First-principles data

neodymium silver arsenide NdAg3As (Cmme) by BEEF-vdW -> volume 22.7 Å³ per atom
yttrium titanium germanide YTiGe (I4/mmm) by LDA -> volume 19.6 Å³ per atom [measured: volume = 20.85 Å³/atom (diffraction)]
Pr(SH)2Br (P21/m) by r²SCAN -> volume 20.1 Å³ per atom
chalcopyrite zinc silicon nitride by r²SCAN -> volume 10.2 Å³ per atom
InGa12AlN14 (P3) by r²SCAN -> volume 11.6 Å³ per atom
palladium platinum selenide PdPtSe2 (P42/m) by r²SCAN -> volume 19.9 Å³ per atom
manganese scandium oxide Mn3ScO6 (Ia-3) by r²SCAN -> volume 10.9 Å³ per atom
La-Ni-Ir compound La2NiIr3 (R-3m) by r²SCAN -> volume 18.3 Å³ per atom
KSrIrWO6 (F-43m) by r2SCAN+U -> volume 12.3 Å³ per atom
magnesium aluminum titanium oxide MgAl2TiO6 (R3) by r2SCAN+U -> volume 9.3 Å³ per atom
beryllium molybdenum oxide BeMo3O7 (P63) by r2SCANh -> volume 10.1 Å³ per atom
carbon dioxide (CO2) (Pa-3) by r2SCAN+rVV10 -> volume 13.4 Å³ per atom [measured: volume = 14.82 Å³/atom (150 K, diffraction)]
bismuth manganite (BiMnO3) (Cc) by r2SCAN+U -> volume 12.4 Å³ per atom
aluminium chloride (AlCl3) (Fddd) by r²SCAN -> volume 22.4 Å³ per atom [measured: AlCl3 (C2/m): volume = 22.09 Å³/atom (diffraction)]
NaSr3CBr3 (I4132) by r²SCAN -> volume 28.0 Å³ per atom
CsGaAlTaO6 (I41/a) by HSE -> volume 19.6 Å³ per atom
lanthanum ruthenium nitride La3RuN5 (I4/mcm) by r2SCAN+rVV10 -> volume 15.2 Å³ per atom
Tm-Au-In compound Tm2Au2In (P4/mbm) by r²SCAN -> volume 22.4 Å³ per atom
zirconium sulfide Zr3S4 (R3m), non-spin-polarized by r²SCAN -> volume 20.3 Å³ per atom
aluminum selenide Al5Se8 (F-43m) by r2SCAN+rVV10 -> volume 21.6 Å³ per atom
Fe-Pt-Zn compound FePt2Zn (P4/mmm) by r²SCAN -> volume 14.0 Å³ per atom
V-Mo compound V4Mo3 (R-3) by r²SCAN -> volume 14.2 Å³ per atom
L12 Ni3Pt (Pm-3m) by r²SCAN -> volume 11.9 Å³ per atom
UCdPN (P4/nmm) by r²SCAN -> volume 18.2 Å³ per atom
beta-cadmium tellurite by r²SCAN -> volume 15.1 Å³ per atom [measured: volume = 14.95 Å³/atom (293 K, diffraction)]
beryllium indium sulfide BeIn2S4 (Fd-3m) by r2SCAN+rVV10 -> volume 19.6 Å³ per atom
Ag-Ga-Al compound AgGaAl (F-43m) by r²SCAN -> volume 18.6 Å³ per atom
iron nickel silicide FeNiSi4 (P4/mmm) by r²SCAN -> volume 12.7 Å³ per atom
Lu2HgS4 (Fd-3m) by r²SCAN -> volume 24.3 Å³ per atom
sodium calcium nickel hydride NaCa3Ni4H12 (Im-3m) by r²SCAN -> volume 8.4 Å³ per atom
SnGeTe2 (P2/m) by r²SCAN -> volume 33.0 Å³ per atom
bismuth beryllium oxide Bi2BeO4 (Fddd) by r2SCANh -> volume 13.5 Å³ per atom